DFT results

- Cr$_{3}$Tc$_{2}$C$_{4}$ (space group R3m): r2SCAN atomic volume 9 A^3/atom
- BiInTe (space group Pnma), (001) surface: r2SCAN+rVV10 valence band maximum below the vacuum level 5.2 eV
- Ba$_{2}$CeS$_{4}$ (space group Pbam), (111)-oriented surface: r2SCAN+rVV10 valence band maximum below the vacuum level 4.9 eV
- Zr$_{2}$N$_{2}$Te (space group P6$_{3}$/mmc): HSE06 ΔE$_{f}$ -1.6 eV atom⁻¹
- SnO (space group P6$_{3}$mc): r2SCAN clamped-ion dielectric permittivity ε(∞) 6.41, lowest zone-centre optical mode frequency -19 1/cm, ω$_{max}$(Γ) with LO–TO splitting 480 1/cm
- Ga$_{2}$Te$_{5}$ (space group Cmc2$_{1}$): HSE06 calculated direct gap E$_{g}$^dir 1.34 eV [expt.: Ga2Te5 (I4/m): smallest direct gap 1.36 eV (film, optical absorption corrected for scattering)]
- LaFe$_{6}$Ni$_{2}$TlSb$_{24}$ (space group R$\bar{3}$), (10$\bar{1}$1)-oriented surface, spin polarization neglected: r2SCAN vacuum work function 4.4 eV
- LiMg$_{2}$SbP (space group Cmcm), (100)-oriented surface: r2SCAN+rVV10 vacuum work function 4.0 eV
- FeScF$_{5}$ (space group C2/c): HSE06, on the structure from r2SCAN+U clamped-ion dielectric permittivity ε(∞) 2.26
- Se$_{2}$S (space group P2/c): r2SCAN+rVV10 bulk modulus K 17 GPa
- orthorhombic TlFeO3 (space group Pnma), (140) slab: r2SCAN+U E$_{surf}$ 1.1 J m-2
- Ca$_{2}$Sn$_{3}$O$_{8}$ (space group R$\bar{3}$m): r2SCAN atomic volume 14 A^3/atom